| Crystal | Space group | System | Functional | Remark | Result | lab value |
|---|---|---|---|---|---|---|
| tetragonal SrRuO$_{3}$ | No. 140 | P = 4.5 GPa | LDA+SOC | - | D(E) averaged from about 0.2 eV below to about 0.2 eV above E$_{F}$ 0.738 states/eV per atom; maximum spin magnetic moment on a single atom 0.783 Bohr magnetons; maximum on-site orbital magnetic moment (absolute value) 0.016 Bohr magnetons | SrRuO3 (Pnma) at ambient pressure: ordered moment 1.4 μB (for Ru, neutron powder diffraction) |
| HfZrW2C2N2 | C2/m | on the lattice of HfZrTi2C2N2 | DFT-PBEsol | - | D(E) averaged from about 0.4 eV below to about 0.4 eV above E$_{F}$ 0.417 states/eV per atom | - |
| ordered Cs$_{0.25}$Rb$_{0.25}$K$_{0.5}$CaBi | No. 107 | - | SCAN0 | - | calculated minimum direct energy gap 2.304 eV | - |
| Mg$_{2}$SnCdSe$_{4}$ | No. 12 | +0.75% (010) biaxial strain | PET-MAD-S 1.6 (machine-learned potential) | - | strain-induced change in total energy 0.905 meV/atom; mean in-plane normal stress in the tension-positive convention 0.848 GPa | - |
| HfTiNbSn | P4mm | - | DFT-HSE06 | - | calculated electronic band gap 0.00 eV | - |
| Na$_{6}$AsPS$_{8}$ | No. 6 | under uniaxial strain of +1% in the [001] direction | DFT-r2SCAN | - | strain-induced change in total energy 0.162 meV/atom; σ (uniaxial, tension positive) 0.200 GPa | - |
| ordered NiWSi$_{1.5}$Ge$_{0.5}$ | No. 99 | under +1.5% shear between [100] and [001] | GAM | - | D(E) averaged from about 0.2 eV below to about 0.2 eV above E$_{F}$ 0.721 states/eV per atom; strain-induced change in total energy 0.948 meV/atom; shear stress σ$_{s}$ 1.699 GPa | - |
| SnSe | - | 2D sheet | DFT-PBEsol | doubtful | electron effective mass m* 0.09 mₑ | - |